First-principles data

When GeSiO4 (P-421m) (+0.5% uniaxial strain along [001]) is calculated with HSE06@PBE, the computed energy gap is 4.90 eV.
We ran Tersoff (force field) on GeSi5 (Imm2, No. 44) (under 6 GPa) and found that its average volume per atom is 19.3 Å^3/atom.
We ran GFN1-xTB (tight binding) on Ga2AlP3 (P3m1, No. 156) and found that its average volume per atom is 22.1 Å^3/atom.
We ran PBE on CsCl-type ruthenium monosilicide (Pm-3m, No. 221) and found that its energy difference ΔE with respect to the P213 phase is 8.17 meV/atom.
We ran PET-OMAD-S (machine-learned potential) on In6GaAlP8 (Pm, No. 6) and found that its K_0 is 69 GPa.
When NaLiV2Se4 (P2/m) is calculated with MACE-MPA-0 (machine-learned potential), the lowest optical-branch frequency at the BZ center (negative for an imaginary mode) is -83.10 cm^-1.
When Ru3Sb (Pm-3m, No. 221) is calculated with r2SCAN, the heat of formation is 0.31 eV per atom.
We ran PBEsol on CoNi2Si6 (Immm, No. 71) (biaxial ε_∥ = +3%, (001) plane) and found that its DOS near E_F (about ±0.2 eV) is 0.179 states/eV per atom, its strain energy is 22.09 meV/atom and its mean in-plane normal stress in the tension-positive convention is 8.542 GPa.
When In2Ga2N3As (Pm) is calculated with PET-OMAD-S (machine-learned potential), the Debye temperature from elastic constants is 338.4 K.
We ran PBE+D3(BJ) on Cd2Hg2STe3 (Pm, No. 6) (biaxial ε_∥ = -2.4%, (100) plane) and found that its strain energy is 4.450 meV/atom and its mean in-plane normal stress in the tension-positive convention is -0.895 GPa.
We ran PBEsol on CrMoN2 (Cm, No. 8) (under biaxial strain of +2.4% in the (100) plane, other dimensions fixed) and found that its computed energy gap is 0.00 eV.
We ran AM05 on Na2Sn2O5 (P4/mmm, No. 123) (remark: doubtful) and found that its DOS near E_F (about ±0.2 eV) is 0.064 states/eV per atom.
When fcc palladium is calculated with PBE, the C44 is 66.46 GPa, the Poisson's ratio (Voigt–Reuss–Hill average) is 0.377, the polycrystalline longitudinal elastic wave velocity v_l is 4.456 km/s, the v_t (polycrystal) is 1.983 km/s and the Debye temperature from elastic constants is 267.3 K. As measured, it has a C44 of 72 GPa (cubic, single crystal, 298 K, adiabatic), a Poisson's ratio of 0.393 (polycrystal, 291 K, cast), a longitudinal speed of sound of 4.57 km/s (ultrasonic), a transverse speed of sound of 1900 m/s, or 1.9 km/s (fcc) and a Debye temperature of 275 K (fcc, calorimetric, approximate).
We ran WC on RuCo (R-3m, No. 166) (constrained to the RuIr lattice) and found that its magnetic moment per atom is 0.71 μB per atom.
When Mg2CdZnO4 (P3m1, No. 156) (biaxial ε_∥ = -2%, (11-20) plane) is calculated with PBEsol, the computed direct band gap is 0.927 eV.
When Ba3Cd2Sb4 (C2/m, No. 12) (+2% [010] uniaxial strain, lateral dimensions fixed) is calculated with PET-OMat-S (machine-learned potential), the strain energy is 2.335 meV/atom and the uniaxial stress (tension positive) is 1.026 GPa.
We ran r2SCAN on Cd2TeS (P4/mmm, No. 123) and found that its heat of formation is -0.45 eV per atom.
When tantalum nitride (P63/mmc, No. 194) is calculated with SevenNet-l3i5 (machine-learned potential), the heat of formation is -1.10 eV per atom. Measurements on TaN (hexagonal) find a formation enthalpy of -251 kJ/mol (298 K).
We ran Stillinger-Weber (force field) on HgZnSe2 (P3m1) (+3% shear strain between [11-20] and [1-100]) (remark: without LO-TO splitting) and found that its highest optical phonon frequency at Γ is 318 cm^-1.
When a sheet of Mo3WSe8 is calculated with PET-OMat-S (machine-learned potential), the heat of formation is -0.54 eV per atom.
When spinel ZnNi2O4 (FM ordering) is calculated with TPSS, the magnetic moment per atom is 0.29 μB per atom.
We ran r²SCAN+D3(BJ) on Rb3Na2Br5 (I4/mmm, No. 139) (biaxial ε_∥ = +1.5%, (001) plane) and found that its effective mass of electrons is 0.39 mₑ.
We ran LDA on WMoS4 (P-6m2, No. 187) (under 4 GPa) and found that its computed energy gap is 0.59 eV. In experiments on WMoS4 (alloy, P63/mmc) at ambient pressure, the band gap is 1.4 eV (photoluminescence at ambient conditions).
We ran SCAN on ScAuGe (P63mc) (+1% biaxial strain in the (11-20) plane) (remark: doubtful: the average over energy may be far from the value at the Fermi level itself, and can even change the other way) and found that its DOS near E_F (about ±0.2 eV) is 0.350 states/eV per atom.